DFT results

formula  space group  system  method  remark  result  experimental value
MnFe2Ni9  P-3m1  +4.5% biaxial strain in the (0001) plane, other dimensions held  DFT-PBE  -  average DOS within approximately ±0.4 eV of the Fermi level 0.889 states/eV per atom; spin polarization ratio near the Fermi energy -49.98 %; largest on-site spin moment 3.506 Bohr magnetons; E_strain 55.15 meV per atom; average in-plane stress (tensile positive) 15.50 GPa  -
Cu2InAlO4  P2/m  -  DFT-PBEsol  -  V/N 11.7 Å³/atom  -
VNbO4  Cmmm  -  LDA (VWN)  -  magnetic moment per atom 0.30 μB/atom  -
GaB3N2P2  Amm2  -  PET-MAD-S 1.6 (machine-learned potential)  without LO-TO splitting  ω_max(Γ) 899 cm-1  -
Li4Cd2CS2  P4/mmm  -  DFT-PBE  -  computed band gap 0.00 eV  -
RuTa3O8  Cmmm  -  DFT-PBE  -  formation enthalpy -2.36 eV per atom  -
GeHf3O8  P312  -  DFT-PBEsol  doubtful  hole effective mass (harmonic mean over directions) 2.968 m_0  -
SiO2  Fd-3m  -  DFT-PBE  -  V/N 17.7 Å³/atom  volume 15.04 Å³/atom (diffraction)
NbN  P6_3mc  -  SevenNet-0 (machine-learned potential)  -  formation enthalpy -0.74 eV per atom  NbN (ε, hexagonal, P63/mmc): formation enthalpy -234 kJ/mol
cubic perovskite YAlO3  Pm-3m  -  DFT (LDA)  -  V/N 9.7 Å³/atom  YAlO3 (P63/mmc): volume 12.34 Å³/atom (diffraction)
TaWCSi  R3m  -  PET-OMAD-S (machine-learned potential)  doubtful: it relaxed to a cell whose proportions differ from the given one's by over 8%  V/N 13.2 Å³/atom  -
Al2B4N5As  P-3m1  on the lattice of Al2B4N5P  PBE+D3(BJ)  -  average DOS within approximately ±0.4 eV of the Fermi level 0.232 states/eV per atom  -
SnSi3C2Ge2  P3m1  -1% biaxial strain in the (0001) plane  PET-MAD-S 1.6 (machine-learned potential)  -  V/N 16.6 Å³/atom  -
ScBa2NbO6  P4/mmm  +1.5% biaxial strain in the (001) plane  DFT-r2SCAN  -  computed band gap 0.88 eV  -
BaCaMg4As4  P2/m  under biaxial strain of -2.4% in the (001) plane  LAK  -  V/N 24.8 Å³/atom  -
Ni3Cu3Sn2  Pmm2  -  PET-OMat-S (machine-learned potential)  -  bulk modulus 137 GPa  -
Cs2Tl2Br3Cl3  Fmm2  -1.6% uniaxial strain along [010]  r²SCAN0  -  computed band gap 1.97 eV  -
Mg2HfPbO6  Amm2  -  DFT-PBEsol  doubtful  hole effective mass (harmonic mean over directions) 0.992 m_0  -
Sr2AlNbO6  P4/mmm  -  MACE-MPA-0 (machine-learned potential)  -  bulk modulus 164 GPa  -
Cu3Pt  Fm-3m  -  DFT-PBEsol  -  average DOS within approximately ±0.2 eV of the Fermi level 0.311 states/eV per atom; mean Fermi speed 7.897 10⁵ m/s  -
ordered Sc0.5Ga0.5N  P3m1  in the ScInN2 lattice  DFT-PBE  -  softest optical mode frequency at q = 0 (negative if unstable) 145.0 cm-1; direction-averaged optical dielectric constant 7.444  -
Sc2Ga2AlN5  R3m  -  DFT-PBEsol  -  me* 0.48 m_0  -
LiCa2Tl  Fm-3m  -  PBE+D3(BJ)  -  elastic constant C44 31.92 GPa; Poisson's ratio (Voigt–Reuss–Hill average) 0.208; isotropic aggregate VP 3.639 km s⁻¹; S-wave velocity of the polycrystalline material 2.209 km s⁻¹; Debye characteristic temperature from elastic data 241.4 K  -
Ba2FeTeO6  Fm-3m  -  DFT-PBEsol  -  crystallographic density Dx 6.751 g cm⁻³; nearest-neighbor distance averaged over all atoms 2.207 Å; length of lattice vector a 8.169 Å; mean Fe-site bond distance (CN = 6) 2.034 Å  -